Calculated properties

According to PBEsol, Sn substituting for Ga (Sn_Ga) in Cu2MnGaTe4 (space group I-4) (1 in 4) has an a of 5.983 angstrom, a unit cell dimension c of 12.01 angstrom, a mean distance between the dopant and its 4 nearest neighbours of 2.803 angstrom and a volume change per atom of 1.657 %.
At the PBEsol level, a (001)-oriented surface of Ru3Co (space group C2/m) (13.7 Å film) shows a nearest-neighbor distance averaged over all atoms of 2.542 angstrom, a film thickness (nucleus to nucleus) of 12.02 angstrom and a minimum atomic pair distance r_min of 2.518 angstrom.
According to PBEsol, a (110)-oriented surface of rocksalt ZnO (space group Fm-3m) (10.6 Å film) has a nearest-neighbor distance averaged over all atoms of 2.072 angstrom, a film thickness (nucleus to nucleus) of 8.952 angstrom and a minimum atomic pair distance r_min of 2.030 angstrom.
At the PET-OMat-S (machine-learned potential) level, the (100) surface of Ga2AlNAs2 (space group Imm2) (3.7 Å film) shows a surface formation energy of 0.46 J/m^2.
At the PBEsol level, Co substituting for Pt in PtPd2 (space group P-3m1) (1 in 9) shows an a of 2.739 angstrom, a unit cell dimension c of 6.710 angstrom, a mean distance between the dopant and its 12 nearest neighbours of 2.709 angstrom and a volume change per atom of -0.850 %.
According to PBEsol, the neutral W vacancy (V_W) in hP12-WB2 (space group P6_3/mmc) (48-atom cell) has an average outward breathing displacement of the defect's nearest neighbours of -0.048 angstrom and a largest displacement magnitude among host-lattice atoms of 0.097 angstrom.
At the PBE+D3(BJ) level, a neutral Sn-on-Se antisite in SnPt2Se6 (space group R-3) (36-atom cell) shows an average outward breathing displacement of the defect's nearest neighbours of 0.023 angstrom and a largest displacement magnitude among host-lattice atoms of 0.153 angstrom.
According to PET-OMAD-S (machine-learned potential), a (110)-oriented surface of TiNbRu2 (space group Fm-3m) (8.7 Å film) has a surface formation energy of 2.21 J/m^2.
At the PET-OMat-S (machine-learned potential) level, NbWS4 (space group Cm) (remark: doubtful: it includes the strain energy of another functional's geometry) shows a formation energy from the elements of -0.91 eV/atom.
At the HSE06@PBE level, orthorhombic SnSe (space group Pnma) shows a calculated band-gap energy of 1.03 eV. Measurements on it find a band gap of 0.9 eV (approximate).
According to PBEsol, a (11-20)-oriented surface of KTiPBr (space group R3m) (7.5 Å film) (remark: doubtful: the cells may differ in a second way, such as a distortion that only some of them made, so their differences needn't come from the stated change) has an E_vac − E_CBM of 2.47 eV.
At the LDA level, a sheet of VS2 (space group P-3m1) (4 layers) shows a vacuum work function of 5.73 eV.
At the LDA level, a (010)-oriented surface of CoNiRu (space group Imm2) (7.1 Å film) (remark: doubtful: it includes the strain energy of another functional's geometry) shows a surface formation energy of 3.58 J/m^2.
According to r2SCAN+rVV10, neutral Te on the Nb site (Te_Nb) in NbHfTe4 (space group P-6m2) (24-atom cell) has a N(E) within ~0.4 eV of EF of 0.437 states/eV per atom.
According to r²SCAN, ordered Ta0.75Nb0.25N (space group C2) has a mean Nb–neighbor distance (6 nearest neighbors) of 2.239 angstrom and a mean Ta–neighbor distance (6 nearest neighbors) of 2.230 angstrom.
At the PBEsol level, a (010)-oriented surface of ordered CdS0.25Se0.75 (space group Cm) (4.3 Å film) shows a valence band maximum below the vacuum level of 5.95 eV.
According to PBE, a (110)-oriented surface of ordered Sn0.5Ge0.5O2 (space group I4_1md) (9.4 Å film) has a surface formation energy of 0.84 J/m^2.
According to PBEsol, a (10-10)-oriented surface of hcp Pd (9.4 Å film) (remark: doubtful: the cells may differ in a second way, such as a distortion that only some of them made, so their differences needn't come from the stated change) has a surface formation energy of 1.70 J/m^2. As measured, Pd (fcc, Fm-3m) has a mean surface energy of 2.1 J/m².
According to r²SCAN, a (11-20)-oriented surface of Nb3VN4 (space group P-6m2) (7.3 Å film) has a vacuum work function of 3.94 eV.
According to LDA, theta-Al2O3 has a calculated band-gap energy of 4.24 eV. In the lab, Al2O3 (C2/m) shows a band gap of 7.4 eV (θ).
At the optB88-vdW level, the (010) surface of In3PAs2 (space group Imm2) (19.2 Å film) shows an E_vac − E_CBM of 4.63 eV.
According to r²SCAN, the (0001) surface of TaCo3 (space group R-3m) (10.3 Å film) has a N(E) within ~0.2 eV of EF of 0.469 states/eV per atom, a spin polarization near the Fermi level of -78.73 % and a largest local spin magnetic moment μ_spin of 1.331 μ_B.
According to HSE06, a (11-20)-oriented surface of YInAl2N4 (space group R3m) (7.8 Å film) has a calculated band-gap energy of 1.75 eV.
According to HSE06@PBE, ordered GeS0.2Te0.8 (space group Cm) has a calculated band-gap energy of 0.67 eV.
According to PBE, a (010)-oriented surface of Ba2AlAs (space group Amm2) (10.2 Å film) has a calculated band-gap energy of 0.00 eV.
At the rev-vdW-DF2 level, P substituting for Se (P_Se) in TaMoSe2Te2 (space group P-6m2) (12.5% P) shows an a of 3.459 angstrom, a unit cell dimension c of 13.41 angstrom, a mean distance between the dopant and its 3 nearest neighbours of 2.458 angstrom and a volume change per atom of -1.351 %.
According to PBEsol, Sr2TiNbO6 (space group I4/m) has a formation energy from the elements of -3.11 eV/atom.
At the PBE+D3(BJ) level, the neutral Ta vacancy (V_Ta) in TaMoS3Te (space group P3m1) (24-atom cell, from the pure elements) shows a formation energy of 5.66 eV.
At the PBE level, LiGaSe2 (space group R3m) shows a volume of 24.3 Å³ per atom. Measurements on LiGaSe2 (Pna21) find a volume of 22.98 Å³/atom (diffraction).
At the MACE-MPA-0 (machine-learned potential) level, Al5NbC6 (space group C2/m) shows a formation energy from the elements of 0.26 eV/atom.
According to PBE, a (001)-oriented surface of HfO2 (space group Pbca) (10.1 Å film) (remark: doubtful: it includes the strain energy of another functional's geometry) has a surface formation energy of 1.59 J/m^2.
At the vdW-DF level, N substituting for C (N_C) in Si5C (space group P3m1) (1 in 4) (remark: doubtful: it includes the strain energy of another functional's geometry) shows an energy of substitution of -0.83 eV.